[PET-OMat-S (machine-learned potential)] L10 iron platinum, pressure: 4 GPa: cell volume per atom = 13 Å³/atom [measured: FePt (P4/mmm) at ambient pressure: volume = 13.80 Å³/atom (diffraction)]
[optB88-vdW] Cs2PtI6 in Fm-3m, +1.5% biaxial strain in the (111) plane: strain energy Es = 2.203 meV/atom, mean in-plane normal stress in the tension-positive convention = 0.564 GPa
[HSE06 hybrid DFT] Ca4SbSe2Cl in I4/mmm: theoretical band-gap energy = 2.0 eV
[revTPSS] Fe3Ni in Immm: electronic density of states near the Fermi level (within about 0.2 eV) = 0.922 states/eV per atom, average Fermi velocity = 2.835 10⁵ m/s, degree of spin polarisation around EF = -61.12 %, maximum site-projected spin moment = 2.624 Bohr magnetons